First-principles data

Al₃PAsSb (space group Imm2, no. 44) was studied in PET-MAD-S 1.6+D3(BJ) (machine-learned potential), where its cell volume per atom equals 23.8 A^3/atom. fcc Ti was studied in SCAN, where its cell volume per atom equals 17.3 A^3/atom. In the lab, Ti (P63/mmc) shows a volume of 17.66 Å³/atom (diffraction). In₃Al₄P₃As₄ (space group R3m, no. 160) (under uniaxial strain of +1.6% in the [0001] direction) was studied in PET-OMat-S (machine-learned potential), where its cell volume per atom equals 24.9 A^3/atom. HfZr2TiN4 (space group Pmm2) (Pmm2 order with 62% unlike pairs) was studied in SevenNet-l3i5 (machine-learned potential), where its cell volume per atom equals 11.6 A^3/atom. Within MACE-MPA-0 (machine-learned potential), the tantalum tungsten hafnium carbide Ta₂W₂HfC₅ (space group C2, no. 5) (under 8 GPa pressure) is found to have a cell volume per atom of 11.1 A^3/atom. Within BLYP, K2YTe2F (space group Cmmm) is found to have a cell volume per atom of 33.4 A^3/atom. LiMg (space group P4/mmm) was studied in revPBE, where its cell volume per atom equals 20.8 A^3/atom. the nickel zinc oxide Ni₄ZnO₅ (space group Immm, no. 71) (+2% (001) biaxial strain) was studied in GGA-PBE, where its cell volume per atom equals 9.8 A^3/atom. Within revTPSS, CsCl-type CoAl is found to have a cell volume per atom of 11.2 A^3/atom. Si₅C₃Ge₂ (space group Imm2, no. 44) was studied in GGA-PBE, where its cell volume per atom equals 13.7 A^3/atom. Hg₆S₂SeTe₃ (space group Cm, no. 8) was studied in GGA-PBEsol, where its cell volume per atom equals 30.6 A^3/atom. the Au-Cu compound Au₇Cu (space group C2/m, no. 12) (+1% (100) biaxial strain) was studied in EAM (force field), where its cell volume per atom equals 16.1 A^3/atom. Within PET-OMat-S (machine-learned potential), the cesium hafnium titanium chloride Cs₄HfTiCl₁₂ (space group R-3m, no. 166) (under 4 GPa pressure) is found to have a cell volume per atom of 26.8 A^3/atom. EuZnSiSe₄ (space group Ama2, no. 40) (-0.5% (010) biaxial strain) was studied in LDA, where its cell volume per atom equals 23.4 A^3/atom. wolframite-type ScTaO₄ was studied in MACE-MPA-0 (machine-learned potential), where its cell volume per atom equals 12.0 A^3/atom. V₄P₂O (space group P-6m2, no. 187) was studied in GGA-PBEsol, where its cell volume per atom equals 12.8 A^3/atom.